Computed values

| Formula | Symmetry | Case | Theory | Remark | Result | lab value |
|---|---|---|---|---|---|---|
| monoclinic LiScS2 | C2, #5 | - | DFT-r2SCAN | - | bulk modulus B 65 GPa | - |
| monoclinic RbPt2Br5 | C2/c, #15 | - | DFT-HSE06 | - | calculated direct band gap 2.22 eV | - |
| tetragonal KCuF4 | P4/mbm, #127 | - | r2SCAN+rVV10 | - | density 3.67 g cm⁻³; cohesive energy per atom 3.66 eV per atom | - |
| U2GeN2 | I4/mmm | - | DFT-r2SCAN | - | calculated E_gap 0.00 eV | - |
| monoclinic NaFeCrO5 | C2/c, #15 | transition: Néel | r2SCAN linear response, Monte Carlo | - | Néel temperature from linear-response theory 333 K | - |
| tetragonal Sr2AuIn7 | P4mm, #99 | - | DFT-r2SCAN | - | magnetic moment 0.00 μB per atom | - |
| orthorhombic Ta3GeC | Pnma, #62 | - | DFT-r2SCAN | - | V/N 14.6 Å^3/atom | - |
| GaPO4 | P21/c | - | DFT-PBE | - | magnetic moment 0.00 μB per atom | - |
| tetragonal La2Co2O3Se2 | I4/mmm, #139 | - | DFT-r2SCAN | - | V/N 17.0 Å^3/atom | volume 16.95 Å³/atom (diffraction) |
| CsSrLuCl6 | R3 | - | DFT-PBE | - | calculated E_gap 5.12 eV | - |
| rhombohedral Li3EuCu5 | R-3m, #166 | - | DFT-r2SCAN | - | largest atomic magnetic moment 6.73 μ_B; saturation magnetization 0.61 T; modulus of the electron spin polarization P(E_F) 30 %; ferromagnetic stabilization energy relative to the lowest competing magnetic order 0.0 meV per magnetic atom | - |
| orthorhombic AgBaLaTe3 | Cmcm, #63 | - | r2SCAN+rVV10 | - | E_f -1.56 eV per atom | - |
| orthorhombic EuYAl2O6 | Pmc21, #26 | - | DFT-PBE | - | V/N 10.6 Å^3/atom | - |
| rhombohedral AgTaO3 (silver tantalate) | R-3c, #167 | - | DFT-HSE06 | - | E_f -2.09 eV per atom | - |
| Ra4Cu3TeO12 | R-3m | - | DFT-r2SCAN | the magnetic order is undecided | magnetic moment 0.14 μB per atom | - |
| trigonal TiCl3 (titanous chloride) | P-31c, #163 | - | r2SCAN+rVV10 | - | V/N 23.4 Å^3/atom | volume 23.93 Å³/atom (diffraction) |
| cubic CsAu2Sb | Fd-3m, #227 | - | DFT-r2SCAN | - | density 5.18 g cm⁻³; ΔE vs. competing phases 213 meV per atom; cohesive energy per atom 2.75 eV per atom | - |
| LuOCl | P4/nmm | - | DFT-HSE06 | - | E_f -3.14 eV per atom | LuOCl (phase not stated): formation enthalpy -227 kcal/mol, or -3.28 eV/atom (298 K) |
| Li2MoF6 | P42/mnm | - | DFT-PBE | - | magnetic moment 0.22 μB per atom | - |
| monoclinic Cs2Co2O5 | C2/m, #12 | - | r2SCAN+U | - | E_f -1.24 eV per atom | - |
| hexagonal LaPtGe | P63/mmc, #194 | - | DFT-PBE | - | V/N 23.2 Å^3/atom | - |
| tetragonal AgMnTe2 | I-42d, #122 | - | DFT-r2SCAN | - | largest atomic magnetic moment 4.16 μ_B; saturation magnetization 0.38 T; modulus of the electron spin polarization P(E_F) 100 %; ferromagnetic stabilization energy relative to the lowest competing magnetic order 98 meV per magnetic atom | - |
| tetragonal RuIn3 | P42/mnm, #136 | - | DD-r2SCANH with spin-orbit coupling | - | E_g^dir − E_g (DD-r2SCANH) 0.43 eV | - |
| cubic Ti6InGaN2 | Fm-3m, #225 | - | DFT-r2SCAN | - | E_f -1.01 eV per atom | - |